First-principles data

Crystal	Space group	Case	Theory	Remark	Result	lab value
Hg3MgS2Te2	R3m, No. 160	-1% biaxial strain in the (0001) plane	r²SCAN	-	theoretical electronic band gap 0.00 eV	-
PtS6VZr	P3m1, No. 156	-	HSE06+D3(BJ)	-	average volume per atom 18.6 A^3/atom	-
AlNi2Ta	Fm-3m, No. 225	-	BLYP	-	formation energy -0.46 eV/atom	-
In3GaP2Sb2	R3m	-	r²SCAN	-	density of states N(E) averaged over approximately E_F ± 0.2 eV 0.023 states/eV per atom	-
GaMgRh	P-62m, No. 189	-	r²SCAN	-	formation energy -0.53 eV/atom	-
CoNbNi3Rh	R3m, No. 160	-	PET-OMat-S (machine-learned potential)	not the ground state	formation energy -0.20 eV/atom	-
Mn5RuSc4Sn2	C2/m, No. 12	-	r²SCAN+rVV10	doubtful: it includes the strain energy of another functional's geometry	formation energy -0.26 eV/atom	-
Ca2NiP	Amm2, No. 38	-	PBEsol	-	lowest q = 0 optical phonon frequency ν_opt (minus sign if imaginary) 107.5 1/cm; electron-phonon coupling parameter 0.499; electron mean free path at 300 K 3.511 nm	-
AlRhTi2	P4/mmm, No. 123	-	HSE06	-	second-order elastic constant C44 79.17 GPa	-
Hf2S8SnZr	C2/m, No. 12	-	rVV10	-	modulus of rigidity (Hill average) 20.96 GPa; Hill Young's modulus E_H 53.07 GPa; frequency of the highest optical mode at Γ in the computed cell 319.9 1/cm; Poisson's ratio (Voigt–Reuss–Hill average) 0.266	-
CeMnSi	P4/nmm, No. 129	-	r²SCAN	-	theoretical electronic band gap 0.00 eV	-
Ba3Se	R-3m, No. 166	-	r²SCAN	-	density of states N(E) averaged over approximately E_F ± 0.4 eV 1.209 states/eV per atom	-
HfAuCu4	F-43m	-	WC	-	lowest q = 0 optical phonon frequency ν_opt (minus sign if imaginary) 109.5 1/cm	-
BeSTe3Zn3	R3m, No. 160	-	PET-MAD-S 1.6 (machine-learned potential)	-	B_0 55 GPa	-
AlSb (aluminum antimonide)	-	-1% uniaxial strain along [110]	HSE06	without LO-TO splitting	maximum zone-center phonon frequency (no LO-TO splitting) 323 1/cm	unstrained AlSb (F-43m): highest zone-centre phonon = 319 cm⁻¹ (infrared reststrahlen reflectivity)
CdGe2As2	R-3m	-	BEEF-vdW	-	density of states N(E) averaged over approximately E_F ± 0.2 eV 0.308 states/eV per atom	-
As4Se3	R-3m	-	r²SCAN+D4	-	formation energy -0.06 eV/atom	-
MgGeN2 (magnesium germanium nitride)	P63/mmc, No. 194	-	PBEsol	-	formation energy 0.07 eV/atom	-
Nb3Mo2WRu3Ni3	P-1	-	r²SCAN+rVV10	-	formation energy -0.09 eV/atom	-
Rh5Ta	P-62m, No. 189	-	N12	-	density of states N(E) averaged over approximately E_F ± 0.2 eV 1.272 states/eV per atom	-
HfTiAu2	P4mm	at 10 GPa	r²SCAN	-	unit cell dimension a 3.348 angstrom; unit-cell edge length c 6.089 angstrom; volumetric mass density 15.09 g cm⁻³; mean nearest-neighbor separation 2.742 angstrom; shortest center-to-vertex distance in the Hf coordination polyhedron 2.784 angstrom; distance from hafnium to the furthest atom in its first coordination sphere 3.348 angstrom	-
BaSiZn2	R-3m, No. 166	-	r²SCAN	-	formation energy -0.18 eV/atom	-
MoC (molybdenum monocarbide)	Cmcm, No. 63	at 4 GPa	HSE12	-	density of states N(E) averaged over approximately E_F ± 0.2 eV 0.345 states/eV per atom; Fermi-surface average of v_F 7.953 10⁵ m/s	-
Pt2Se4Te2Ti	P-3m1, No. 164	-1% uniaxial strain along [11-20]	HSE06+D3(BJ)	-	density of states N(E) averaged over approximately E_F ± 0.2 eV 0.165 states/eV per atom; DOS spin polarization near E_F 54.70 %; highest spin magnetic moment among all atomic sites 0.297 Bohr magnetons; total energy per atom referenced to zero strain -0.397 meV/atom; uniaxial stress (tension positive) -1.183 GPa	-
HgSeTe3Zn3	Pmm2, No. 25	+3.38% shear strain between [100] and [010]	PBEsol	-	total energy per atom referenced to zero strain 1.358 meV/atom; shear stress 0.462 GPa	-
La2PtSn3	Imm2, No. 44	-	r²SCAN	without LO-TO splitting	maximum zone-center phonon frequency (no LO-TO splitting) 215 1/cm	-
Ca2S4Th	Cmmm, No. 65	-4.5% uniaxial strain along [001]	MS-PBEl	-	average volume per atom 27.8 A^3/atom	-
BrCd4Cl7	Pm, No. 6	-	rVV10	-	modulus of rigidity (Hill average) 10.63 GPa; Hill Young's modulus E_H 27.82 GPa; frequency of the highest optical mode at Γ in the computed cell 228.7 1/cm; ΔE_mix vs. R-3m CdBr2 and R-3m CdCl2 1.988 meV/atom; Poisson's ratio (Voigt–Reuss–Hill average) 0.309	-
HgMgS2	C2/m, No. 12	-	HLE17	-	theoretical electronic band gap 2.03 eV	-
Al2NiRu	I-4m2, No. 119	-	HSE06	without LO-TO splitting	maximum zone-center phonon frequency (no LO-TO splitting) 381 1/cm	-
Sc4SbTe4	C2/m	-	PBEsol	-	formation energy -1.20 eV/atom	-
LiTaIrGa	F-43m	-	HSE06	-	theoretical electronic band gap 1.47 eV	-